Computed values

DFT (PBEsol) predicts that hexagonal diamond Si [P63/mmc] has an a of 3.830 Å, a lattice parameter c of 6.332 Å, a crystallographic density Dx of 2.319 g/cc and a mean NN distance of 2.351 Å. In the lab, it shows a = 3.8, c = 6.28 Å (δ-Si, α-La type, decompressed from β-Si). In the lab, Si (phase not stated) shows a density of 2.33 g/cm³ (p+ diffused layer).

DFT (PBEsol) predicts that Ga4ZnCdO8 [#216] ((110) in-plane biaxial strain of -3.6%) (remark: doubtful) has a harmonic mean of the directional hole effective masses of 1.775 m0.

PBE+D3(BJ) predicts that Al4Te2SeS [#156] has a formation energy from the elements of -0.48 eV atom⁻¹.

PET-OMat-S (machine-learned potential) gives PdIrSr2O6 [#87] a lowest zone-center optical phonon frequency (negative if imaginary) of -83.79 1/cm.

DFT (PBE) gives Ge2COS [Cc] (+0.75% biaxial strain in the (001) plane) a theoretical VBM–CBM gap of 1.46 eV.

r²SCANh gives K6NCl3 [#225] a theoretical lowest direct band-gap energy E_dir of 0.561 eV.

PBE+D3(BJ) predicts that GaIn3Se3S [#156] has a cell volume per atom of 27.3 Å³ per atom.

DFT (PBE) gives Ru3Mo [#194] (remark: doubtful) a density of states N(E) averaged over approximately EF ± 0.2 eV of 1.018 states/eV per atom.

PET-OMat-S (machine-learned potential) gives CoNi4Si10 [R-3m] (+2.4% biaxial strain in the (0001) plane) an E_strained − E_unstrained of 10.49 meV per atom and a mean in-plane stress σ∥ (positive = tensile) of 5.391 GPa.

MEAM (force field) predicts that PdCo2 [#164] has a cell volume per atom of 12.5 Å³ per atom.

PET-OMat-S (machine-learned potential) gives TiN a cell volume per atom of 9.6 Å³ per atom. Experiment gives it a volume of 9.51 Å³/atom (diffraction).

PBE+D3(BJ) predicts that CsCl-type CsI has an ε∞ (isotropic average) of 3.198, a mean long-wavelength refractive index of 1.788 and an optical birefringence (extraordinary minus ordinary) of 0.000. In the lab, CsI (Pm-3m) shows an electronic permittivity of 3.02 (290 K) and a refractive index of 1.74 (mid-IR optics).

DFT (PBEsol) predicts that B2 MgAg [Pm-3m] (+1.5% biaxial strain in the (001) plane) has a density of states N(E) averaged over approximately EF ± 0.2 eV of 0.283 states/eV per atom and a mean Fermi velocity ⟨vF⟩ of 12.52 10⁵ m/s.

GFN1-xTB (tight binding) predicts that Ga6InAlN8 [P-42m] (+1% biaxial strain in the (001) plane, other dimensions held) has an E_strained − E_unstrained of 1.739 meV per atom and a mean in-plane stress σ∥ (positive = tensile) of 2.059 GPa.

DFT (PBE) gives SnGe2Si [#8] (+3% strain applied along the [100] axis) an a of 14.25 Å, a lattice constant b of 4.171 Å, a lattice parameter c of 7.206 Å, a crystallographic density Dx of 4.605 g/cc, a mean NN distance of 2.525 Å and a minimum first-shell distance around Si of 2.472 Å.

PET-OMat-S (machine-learned potential) gives PbSiGe2 [#6] (ordered, space group P1, 67% unlike pairs) an arithmetic mean of the Voigt and Reuss shear moduli of 24.02 GPa, an E_VRH of 61.71 GPa, a max. Γ phonon freq. (computed cell) of 332.8 1/cm, a ΔE vs. Cm order of 21.94 meV per atom, a Poisson's ratio νH in the Hill approximation of 0.285 and a longitudinal sound velocity vl (polycrystalline) of 3.704 km/s.

DFT (PBE) gives ilmenite-type SnMgO3 (remark: doubtful) a harmonic mean of the directional hole effective masses of 1.903 m0.

HSE06@PBE predicts that CdHg2Te3 [#5] ((001) in-plane biaxial strain of +1.2%) has a theoretical lowest direct band-gap energy E_dir of 1.264 eV.

DFT-LDA predicts that WO2 [#194] has a theoretical VBM–CBM gap of 1.04 eV.

optB88-vdW predicts that a sheet of ZrTiSn2S8 has a CBM depth below vacuum of 6.74 eV.

DFT (PBEsol) predicts that KNbO3 [P4mm] has an a of 3.969 Å, a lattice parameter c of 4.060 Å, a crystallographic density Dx of 4.673 g/cc, a mean NN distance of 2.096 Å, a minimum first-shell distance around K of 2.771 Å and a longest K–neighbour distance in the first coordination sphere of 2.908 Å. As measured, it has a = 3.997, c = 4.063 Å (tetragonal). As measured, KNbO3 (Amm2) has a density of 4.64 g/cm³ (298 K).

DFT-LDA gives rocksalt BaSe an εs of 13.5. In experiments on it, the static permittivity is 10.7.

DFT (PBEsol) gives Ag4S3 [#166] a cell volume per atom of 18.0 Å³ per atom.

SevenNet-0 (machine-learned potential) predicts that PbCaS2 [#166] has a lowest zone-center optical phonon frequency (negative if imaginary) of 59.50 1/cm.